crystal, symmetry, case, experimental value, method, remark, result
MgHg4Zn3Se8, P3m1, -, -, r2SCAN, -, me* 0.04 m_e
Ta2Ag, Fmmm, -, -, PET-OMAD-S (machine-learned potential), -, arithmetic mean of the Voigt and Reuss shear moduli 42.47 GPa; Hill Young's modulus EH 117.4 GPa; Poisson's ratio (Hill) 0.382; isotropic aggregate VP 3.835 km/s; polycrystalline shear wave velocity 1.677 km/s; θD from the mean sound velocity 218.3 K
calcium silicon nitride, #122, -, "CaSiN2 (Pbca): volume 12.11 Å³/atom (150 K, diffraction)", PBEsol, -, volume per atom 11.9 Å^3/atom
In5P2As3, I-4m2, +1.6% biaxial strain in the (110) plane, -, GFN1-xTB (tight binding), -, volume per atom 27.7 Å^3/atom
GaCu2Mn, #123, -, -, HSE06, not the ground state, net magnetic moment μ 1.00 μ_B/atom
Ni5Li, #155, ferromagnetic, -, TM, doubtful: it includes the strain energy of another functional's geometry, heat of formation 0.06 eV per atom
mercurous iodide, #139, -, "volume 34.92 Å³/atom (150 K, diffraction)", rev-vdW-DF2, -, volume per atom 36.0 Å^3/atom
Mn2WMgB4, #47, with the lattice vectors of MgCrMn2B4, -, SevenNet-l3i5 (machine-learned potential), -, arithmetic mean of the Voigt and Reuss shear moduli 86.30 GPa; Hill Young's modulus EH 234.0 GPa; Poisson's ratio (Hill) 0.356; isotropic aggregate VP 6.781 km/s; polycrystalline shear wave velocity 3.209 km/s; θD from the mean sound velocity 517.8 K
C12H6S6, C2/c, -, -, r²SCAN+D3(BJ), -, theoretical direct band gap 1.150 eV
AlIn3N3As, #6, biaxially strained by -1.2% in the (100) plane, -, r2SCAN, -, largest As–ligand distance in the first coordination shell 2.578 Å; ε⊥ (normal to the (100) plane) 0.757 %
ZnNi9Sb2, #123, -, -, LDA, -, volume per atom 11.6 Å^3/atom
NiZrSi3, #65, -, -, HSE06, -, theoretical energy gap 0.00 eV